Computed values

Formula, Symmetry, System, Method, Remark, Result, observed
Zr3SSe5, P3m1, -, r2SCAN+D3(BJ), -, cell volume per atom 25.0 Å³ per atom, -
trigonal Cd6Zn2SSe7, "P3m1, No. 156", +4.5% (0001) biaxial strain, MACE-MPA-0 (machine-learned potential), -, cell volume per atom 29.7 Å³ per atom, -
monoclinic HfZr3GeSi, "C2, No. 5", -, GGA-PBEsol, -, "mean density of states in a window of roughly ±0.4 eV centred on EF 0.564 states/eV per atom; highest zone-center phonon frequency of the computed cell 330.0 cm-1; E_mix (ref. Hf4GeSi and Zr4GeSi, both I422) 1.259 meV per atom", -
WPt3, P4/mmm, -, GGA-PBEsol, -, mean density of states in a window of roughly ±0.2 eV centred on EF 0.675 states/eV per atom; average band velocity magnitude at EF 5.883 10⁵ m/s; modulus of rigidity (Hill average) 116.0 GPa; polycrystalline Young's modulus (Hill) 308.1 GPa; C11 514.5 GPa; C12 147.3 GPa, -
cubic ScPdPtSn, "F-43m, No. 216", -, HSE12s+SOC, -, mean density of states in a window of roughly ±0.2 eV centred on EF 0.346 states/eV per atom; average band velocity magnitude at EF 7.116 10⁵ m/s, -
orthorhombic Cu2GeSe3, Imm2, -1% biaxial strain in the (001) plane, AM05, -, mean density of states in a window of roughly ±0.2 eV centred on EF 0.140 states/eV per atom, -
tetragonal Fe6InSi, "P4/mmm, No. 123", -, GGA-PBEsol, -, mean density of states in a window of roughly ±0.2 eV centred on EF 0.758 states/eV per atom; electron spin polarization in an energy window around EF -24.69 %; modulus of rigidity (Hill average) 67.78 GPa; polycrystalline Young's modulus (Hill) 182.4 GPa; C11 345.2 GPa; C12 77.69 GPa, -
rhombohedral Sc2In2S, "R-3m, No. 166", -, PET-MAD-S 1.6 (machine-learned potential), -, modulus of rigidity (Hill average) 24.10 GPa; polycrystalline Young's modulus (Hill) 64.28 GPa; C11 105.1 GPa; C12 24.02 GPa; C13 45.92 GPa; C33 159.3 GPa, -
trigonal Ga2NAs, "P3m1, No. 156", -1% (0001) biaxial strain, PET-MAD-S 1.6 (machine-learned potential), -, ΔE vs. the undeformed cell 2.064 meV per atom; ⟨σ∥⟩ (tension positive) -2.018 GPa, -
beta-SeO2, -, +1.6% (001) biaxial strain, HSE06+D3(BJ), -, cell volume per atom 14.3 Å³ per atom, "unstrained SeO2 (P42/mbc): volume = 14.58 Å³/atom (139 K, diffraction)"
rhombohedral CdMg3Se4, "R-3m, No. 166", -, GGA-PBEsol, -, lowest ω_opt(Γ) (< 0 if imaginary) 62.64 cm-1; mean high-frequency relative permittivity 7.716; orientationally averaged refractive index in the long-wavelength limit 2.778; Δn (ne − no) -0.011, -
rhombohedral In5As2Sb3, "R3m, No. 160", -, GGA-PBEsol, -, "C44 19.46 GPa; Poisson's ratio (Hill) 0.302; calculated Vickers hardness (empirical relation) 3.204 GPa; polycrystalline longitudinal sound velocity 3.642 km/s; speed of sound (shear waves, polycrystal) 1.938 km/s; elastic Debye temperature θD 203.0 K", -
rhombohedral Pb3Sn2S3Se2, "R3m, No. 160", -, LDA, -, cell volume per atom 25.3 Å³ per atom, -
monoclinic CoPdZn10, "C2/m, No. 12", -, PET-OMat-S (machine-learned potential), without LO-TO splitting, highest optical phonon frequency at Γ 212 cm-1, -
tetragonal ZnInAlS4, "I-4, No. 82", -1.5% (100) biaxial strain, GGA-PBEsol, -, total (electronic + ionic) dielectric constant 9.0, -
tetragonal Rh2Ni3, "I4/mmm, No. 139", -, SOGGA, -, mean density of states in a window of roughly ±0.2 eV centred on EF 1.905 states/eV per atom; electron spin polarization in an energy window around EF -12.73 %; maximum local spin moment 0.373 μ_B, -
rhombohedral In5Ga2As3Sb4, "R3m, No. 160", -, optB86b-vdW, doubtful: it includes the strain energy of another functional's geometry, ΔEf -0.09 eV/atom, -
rhombohedral CaCd2Zn2Te5, "R3m, No. 160", [0001] axis strained uniaxially by -1.5%, r²SCAN, -, lowest ω_opt(Γ) (< 0 if imaginary) 10.04 cm-1, -
MgPt2In, P4/mmm, -, r²SCAN, -, length of lattice vector a 4.182 Å; c lattice constant 3.774 Å; mass density 13.32 g/cm³; mean nearest-neighbour (NN) spacing 2.817 Å, -
rhombohedral Ga5Al2As4Sb3, "R3m, No. 160", -1% (10-10) biaxial strain, SevenNet-0 (machine-learned potential), without LO-TO splitting, highest optical phonon frequency at Γ 330 cm-1, -
orthorhombic TaW3, "Cmcm, No. 63", -, r2SCAN+SOC, -, ΔEf -0.09 eV/atom, -
tetragonal PtAgCuAl, "P4_2/mmc, No. 131", -, optB88-vdW, -, cell volume per atom 14.8 Å³ per atom, -
Si3GeN4, Pm, -, GGA-PBEsol, -, mean high-frequency relative permittivity 5.586; orientationally averaged refractive index in the long-wavelength limit 2.363, -
orthorhombic Mg2Cd2HgS5, "Imm2, No. 44", -, r²SCAN, -, mass density 4.324 g/cm³; mean nearest-neighbour (NN) spacing 2.479 Å; length of lattice vector a 4.114 Å; unit-cell edge length b 20.54 Å; c lattice constant 5.765 Å; average distance from the S site to its 4 nearest neighbors 2.512 Å, -